Simulation summary

Q: What does r2SCAN+SOC give for WVN (#156)?
A: The N(E) within ~0.2 eV of E_F is 0.737 states/eV per atom and the ⟨v_F⟩ is 4.889 10⁵ m/s.

Task: estimate the DFT-LDA result for CuPd₂ (#139) (keeping the PtPd₂ lattice).
Answer: N(E) within ~0.2 eV of E_F 1.221 states/eV per atom and ⟨v_F⟩ 3.082 10⁵ m/s

Q: What does r2SCAN+SOC give for TaRh2Al (Fm-3m)?
A: The N(E) within ~0.2 eV of E_F is 0.932 states/eV per atom.

Q: What does r2SCAN meta-GGA give for FeSi-type rhenium monosilicide?
A: The N(E) within ~0.2 eV of E_F is 0.611 states/eV per atom.

Q: What does BLYP give for Mg₄PdCu (#97) (remark: doubtful)?
A: The N(E) within ~0.2 eV of E_F is 0.442 states/eV per atom.

Task: estimate the HSE06 hybrid DFT result for MgNb₂Si₂ (#127).
Answer: N(E) within ~0.2 eV of E_F 0.452 states/eV per atom

Task: estimate the DFT (PBEsol) result for HfZnIn (#194).
Answer: N(E) within ~0.2 eV of E_F 0.365 states/eV per atom, Voigt–Reuss–Hill shear modulus 66.72 GPa, Hill-averaged Young's modulus 167.0 GPa, single-crystal elastic constant C11 191.8 GPa, single-crystal elastic constant C12 79.36 GPa and single-crystal elastic constant C13 69.13 GPa

Q: What does DFT (PBEsol) give for Ti₅Te (#65)?
A: The N(E) within ~0.2 eV of E_F is 1.332 states/eV per atom, the Voigt–Reuss–Hill shear modulus is 33.86 GPa, the Hill-averaged Young's modulus is 92.78 GPa, the ν (Hill average) is 0.370, the speed of sound (longitudinal, polycrystalline) is 5.259 km/s and the polycrystalline transverse sound velocity is 2.387 km/s.

Task: estimate the LDA (VWN) result for LaNiRuSn₂ (#119).
Answer: N(E) within ~0.2 eV of E_F 0.852 states/eV per atom

Task: estimate the BEEF-vdW result for beta1-trinickel silicide (+6.75% shear, axes [110] and [001]).
Answer: N(E) within ~0.2 eV of E_F 0.593 states/eV per atom, ⟨v_F⟩ 1.479 10⁵ m/s, strain-induced change in total energy 20.02 meV/atom and τ 8.731 GPa

Q: What does DFT-LDA give for TaV₂Ga (#123)?
A: The N(E) within ~0.2 eV of E_F is 0.769 states/eV per atom and the ⟨v_F⟩ is 2.583 10⁵ m/s.

Task: estimate the DFT (PBEsol) result for IrCu₂Al₄ (#65).
Answer: N(E) within ~0.2 eV of E_F 0.246 states/eV per atom, Voigt–Reuss–Hill shear modulus 90.18 GPa, Hill-averaged Young's modulus 224.6 GPa, ν (Hill average) 0.245, speed of sound (longitudinal, polycrystalline) 6.136 km/s and polycrystalline transverse sound velocity 3.566 km/s

Q: What does AM05 give for Mo₂Co₃Ag (#187) (keeping the Mo₂Co₃Ni lattice)?
A: The N(E) within ~0.2 eV of E_F is 0.943 states/eV per atom.

Q: What does optB88-vdW give for TiCuAl3 (P3m1)?
A: The N(E) within ~0.2 eV of E_F is 0.596 states/eV per atom.

Q: What does r2SCAN meta-GGA give for W (Im-3m) (+0.75% uniaxial strain along [110])?
A: The N(E) within ~0.2 eV of E_F is 0.399 states/eV per atom, the ⟨v_F⟩ is 8.490 10⁵ m/s, the Drude ħω_p (rms average over x, y and z) is 7.478 eV, the direction-averaged ρλ is 8.905 10⁻¹⁶ Ω m², the strain-induced change in total energy is 0.966 meV/atom and the uniaxial normal stress (compression negative) is 2.651 GPa.
Experiment gives W (Im-3m) a product of resistivity and mean free path of 10.1 10⁻¹⁶ Ω m² (film, by Fuchs' model, Fuchs-Sondheimer fit of resistivity against thickness). Experiment gives unstrained W (Im-3m) a plasma energy of 6.2 eV (295 K, Drude fit).

Task: estimate the r2SCAN+SOC result for Sc4PAsBi2 (P2/m) (+5.4% shear strain between [010] and [001]).
Answer: N(E) within ~0.2 eV of E_F 0.259 states/eV per atom, strain-induced change in total energy 10.10 meV/atom and τ 2.574 GPa

Q: What does r2SCAN+rVV10 give for Sn₂S₂SeTe (#156) (keeping the Ti₂S₂SeTe lattice)?
A: The N(E) within ~0.2 eV of E_F is 0.304 states/eV per atom.

Q: What does HSEsol give for Al₄N₃P (#25)?
A: The N(E) within ~0.2 eV of E_F is 0.037 states/eV per atom, the Voigt–Reuss–Hill shear modulus is 94.79 GPa, the Hill-averaged Young's modulus is 239.1 GPa, the ν (Hill average) is 0.261, the H_V (empirical estimate) is 14.31 GPa and the speed of sound (longitudinal, polycrystalline) is 9.752 km/s.

Q: What does r2SCAN+rVV10 give for CuNiSn4 (R-3m)?
A: The N(E) within ~0.2 eV of E_F is 0.326 states/eV per atom.

Task: estimate the HSE06 hybrid DFT result for CuAg₃ (#187).
Answer: N(E) within ~0.2 eV of E_F 0.242 states/eV per atom, Voigt–Reuss–Hill shear modulus 29.78 GPa, Hill-averaged Young's modulus 80.79 GPa, single-crystal elastic constant C11 143.0 GPa, single-crystal elastic constant C12 86.00 GPa and single-crystal elastic constant C13 60.07 GPa

Q: What does r2SCAN+rVV10 give for SnSi2CGe2 (Imm2)?
A: The N(E) within ~0.2 eV of E_F is 0.189 states/eV per atom.

Task: estimate the DFT (PBEsol) result for Ba₂RuSnO₆ (#123).
Answer: N(E) within ~0.2 eV of E_F 0.432 states/eV per atom, Voigt–Reuss–Hill shear modulus 92.73 GPa, Hill-averaged Young's modulus 233.2 GPa, single-crystal elastic constant C11 283.6 GPa, single-crystal elastic constant C12 111.1 GPa and single-crystal elastic constant C13 90.87 GPa

Q: What does DFT (PBEsol) give for BaMgCu₂ (#166)?
A: The N(E) within ~0.2 eV of E_F is 0.568 states/eV per atom, the ⟨v_F⟩ is 5.067 10⁵ m/s, the Voigt–Reuss–Hill shear modulus is 16.16 GPa, the Hill-averaged Young's modulus is 42.78 GPa, the single-crystal elastic constant C11 is 78.44 GPa and the single-crystal elastic constant C12 is 43.83 GPa.

Q: What does rVV10 give for HfIrCu (#63) ((010) in-plane biaxial strain of -2.25%, no out-of-plane cell relaxation)?
A: The N(E) within ~0.2 eV of E_F is 0.518 states/eV per atom.